Compound	Space group	System	Functional	Remark	Calculated E_g [eV]	expt.
ordered WGe0.5Si0.5O4	P3m1	in the unit cell of Hf2GeSiO8	GGA-PBEsol	-	0.00	-
wurtzite Si0.5Ge0.5	P63mc	-	r²SCAN	-	0.66	Si0.5Ge0.5 (alloy, amorphous): optical gap = 1.45 eV (film, hydrogenated a-Si,Ge:H, about 50 at.% Ge, glow discharge, Tauc plot)
rhombohedral tricalcium silicate	R3m	-	PBE+D3(BJ)	-	3.32	-
AgScPt3O8	R3m	-	GGA-PBEsol	-	1.17	-
ordered Mg0.375Cd0.5Hg0.125Se	Pm	+2% (010) biaxial strain, out-of-plane dimension fixed	revPBE+D3	-	1.06	-
ordered W0.5Mo0.5SSe	P-6m2	-	GW (G0W0 from PBE)	doubtful	1.07	W0.5Mo0.5SSe (alloy, P63/mmc): optical gap = 1.74 eV (nanostructure, UV-Vis absorbance)
NbO2	I41/amd	-3% biaxial strain in the (001) plane	WC	-	0.00	unstrained NbO2 (I41/a): band gap = 0.88 eV
PdHg2Zn	Pmm2	+1.5% (001) biaxial strain	GGA-PBE	-	0.00	-
ordered In0.5Al1.5O3	R3	-	GW (G0W0 from PBE)	-	5.83	-
CsTaS3	P63mc	-1% (0001) biaxial strain	HSE06@PBE	-	1.28	-
hafnium disulfide (HfS2)	-	free-standing 2D crystal	HSEsol	-	2.07	-
cubic Laves phase ScAl2	-	-	vdW-DF-cx	-	0.00	band gap = 0 eV (C15 (Cu2Mg type), a metal, no gap)